DFT results

When rock-salt TlCl (Fm-3m) (+1% biaxial strain in the (110) plane) is calculated with PBEsol, the E(ε) − E(0) is 0.533 meV atom⁻¹ and the average in-plane stress (tensile positive) is 0.306 GPa.
When LaNaK2F6 (No. 87) (+1.5% biaxial strain in the (001) plane) is calculated with r2SCAN (remark: doubtful), the orientationally averaged effective hole mass (harmonic average) is 4.424 m₀.
We ran HSE06 on calcium metatantalate (C2/m, monoclinic) and found that its cell volume per atom is 14 A^3/atom. Experiment gives CaTa2O6 (Pnma) a volume of 12.41 Å³/atom (diffraction).
When La$_4$Ti$_3$O$_{12}$ (R-3, rhombohedral) (biaxial ε$_∥$ = -0.8%, (0001) plane) is calculated with GW (G0W0 from HSE06), the calculated energy band gap is 5.1 eV. Measurements on unstrained La4Ti3O12 (R-3) find a band gap of 3.95 eV (powder, diffuse reflectance onset).
We ran HSE06 on Ni6CoSi7 (P4/mmm) and found that its cell volume per atom is 11 A^3/atom.
We ran PBEsol on RbTeO$_4$F (P-1, triclinic) and found that its cell volume per atom is 19 A^3/atom.
When WPb$_3$S$_4$Se$_4$ (R3m, rhombohedral) (at the lattice parameters of WSn$_3$S$_4$Se$_4$) is calculated with r2SCAN, the nearest-neighbor distance averaged over all atoms is 2.561 Å and the average distance from the Pb site to its 6 nearest neighbors is 2.785 Å.
When dipotassium cyanamide (I4/mmm, tetragonal) is calculated with r2SCAN (remark: doubtful), the orientationally averaged effective hole mass (harmonic average) is 6.698 m₀.
When zirconium orthogermanate (I4$_1$/amd, tetragonal) is calculated with r2SCAN, the heat of formation is -2.8 eV atom⁻¹.
When MgPbP$_2$ (I-42d, tetragonal) (uniaxial [001] strain of +1.6%) is calculated with HSE06, the calculated energy band gap is 1.1 eV.
We ran MACE-MPA-0 (machine-learned potential) on GaBiTe$_2$ (R-3m, rhombohedral) and found that its G$_{VRH}$ is 16.87 GPa, its isotropic Young's modulus in the Voigt–Reuss–Hill (VRH) scheme is 42.62 GPa, its elastic stiffness constant C$_{11}$ is 55.25 GPa, its elastic stiffness constant C$_{12}$ is 15.38 GPa, its elastic stiffness constant C$_{13}$ is 23.41 GPa and its elastic stiffness constant C$_{33}$ is 36.94 GPa.
We ran PBEsol on Mg$_2$Co$_2$Pb (P4/mbm, tetragonal) and found that its elastic stiffness constant C$_{13}$ is 55.00 GPa, its elastic stiffness constant C$_{33}$ is 106.1 GPa, its elastic stiffness constant C$_{44}$ is 43.30 GPa, its maximum local spin moment is 0.589 μ_B, its Poisson's ratio (Hill) is 0.333 and its longitudinal wave speed c$_L$ in a polycrystal is 4.205 km s⁻¹.
When Hf$_3$B$_2$N (P-3m1, trigonal) is calculated with HSE06, the heat of formation is -1.0 eV atom⁻¹.
We ran PBEsol on Cs$_2$ScI$_5$ (P4/mmm, tetragonal) (uniaxial [001] strain of -0.75%) and found that its cell volume per atom is 47 A^3/atom.
When Gd$_2$Mn$_2$O$_7$ (C2/m, monoclinic) is calculated with PBEsol+DMFT, the highest long-lived on-site d-electron moment in the paramagnetic (PM) phase is 2.792 μ_B and the max. d-shell μ$_{inst}$ is 3.083 μ_B.
When CdZnTe$_2$ (Aem2, orthorhombic) is calculated with vdW-DF-C09 (remark: doubtful: it includes the strain energy of another functional's geometry), the energy per atom referenced to the I-42d atomic arrangement is 2.545 meV atom⁻¹.
We ran PET-MAD-S 1.6 (machine-learned potential) on Ge2MgSSe2 (P-3m1) and found that its frequency of the lowest Γ-point optical mode (negative values denote imaginary frequencies) is -67.95 cm⁻¹.
When Mn3N2 (I4/mmm) (+2% biaxial strain in the (001) plane, other dimensions held) is calculated with r2SCAN (remark: not the ground state; doubtful: a control may not isolate what it is meant to, or may not be quite as described), the near-Fermi-level density of states (DOS, window half-width ≈ 0.2 eV) is 0.439 states/eV per atom, the spin polarization P close to the Fermi level is 0.17 % and the maximum local spin moment is 3.186 μ_B. In experiments on unstrained Mn3N2 (I4/mmm), the ordered moment is 3.4 μB (for Mn, 11 K, neutron powder diffraction).
When IrCo$_4$Ni$_3$ (P3m1, trigonal) is calculated with r2SCAN, the length of lattice vector a is 2.544 Å, the unit-cell parameter c is 16.20 Å, the volumetric mass density is 11.05 g cm⁻³ and the nearest-neighbor distance averaged over all atoms is 2.471 Å.
We ran PBEsol on VNbO$_4$ (Cmm2, orthorhombic) (moments aligned in the same direction) and found that its near-Fermi-level density of states (DOS, window half-width ≈ 0.4 eV) is 0.527 states/eV per atom, its spin polarization P close to the Fermi level is 75.62 % and its maximum local spin moment is 1.483 μ_B.
When dimolybdenum nitride (I4$_1$/amd, tetragonal) is calculated with SCAN, the optical reflectivity at a wavelength of 589 nm is 54.93 %, the refractive index at 589 nm is 4.375, the imaginary part of the refractive index at 589 nm is 3.153, the refractive index at 193 nm is 1.708 and the imaginary part of the refractive index at 193 nm is 2.481.
When VPtGa (Cmcm, orthorhombic) (uniaxial [010] strain of -1.5%) is calculated with PBEsol, the magnetic moment per atom is 0.0 μB per atom.
When CaMgGe (P-62m) is calculated with SOGGA11 (remark: without LO-TO splitting), the top zone-centre optical mode is 266 cm⁻¹.
We ran LDA on cubic Laves phase CaPt$_2$ and found that its cell volume per atom is 18 A^3/atom.
We ran SevenNet-l3i5 (machine-learned potential) on HfWMn$_4$ (F-43m, cubic) and found that its G$_{VRH}$ is 31.49 GPa, its isotropic Young's modulus in the Voigt–Reuss–Hill (VRH) scheme is 90.33 GPa, its elastic stiffness constant C$_{11}$ is 276.8 GPa, its elastic stiffness constant C$_{12}$ is 204.5 GPa, its elastic stiffness constant C$_{44}$ is 28.73 GPa and its Poisson's ratio (Hill) is 0.434.
When tetragonal Ge4SSeTe2 (No. 123) is calculated with r2SCAN, the length of lattice vector a is 4.078 Å, the unit-cell parameter c is 11.53 Å, the volumetric mass density is 5.690 g cm⁻³ and the nearest-neighbor distance averaged over all atoms is 2.837 Å.
We ran MACE-MPA-0 (machine-learned potential) on Y$_4$TiSb$_5$ (I4/m, tetragonal) and found that its frequency of the lowest Γ-point optical mode (negative values denote imaginary frequencies) is 44.65 cm⁻¹.
We ran HSE06 on Cd$_2$SnSe$_3$S (Cm, monoclinic) (uniaxial [001] strain of +2.4%) and found that its length of lattice vector a is 8.662 Å, its lattice parameter b is 8.482 Å, its unit-cell parameter c is 7.156 Å, its volumetric mass density is 4.875 g cm⁻³, its nearest-neighbor distance averaged over all atoms is 2.510 Å and its shortest Cd nearest-neighbour distance is 2.567 Å.
We ran PBEsol on SrCaBi$_6$ (Amm2, orthorhombic) and found that its cell volume per atom is 30 A^3/atom.
We ran HSE06 on ZrRuFeGe (F-43m, cubic) and found that its calculated energy band gap is 1.4 eV.
We ran PET-OMat-S (machine-learned potential) on TaTi$_2$SiC$_4$ (P3m1, trigonal) and found that its frequency of the lowest Γ-point optical mode (negative values denote imaginary frequencies) is 93.59 cm⁻¹.
We ran HSE06 on Sr3PbSn2O9 (P-3m1) (at 8 GPa) and found that its calculated energy band gap is 2.6 eV.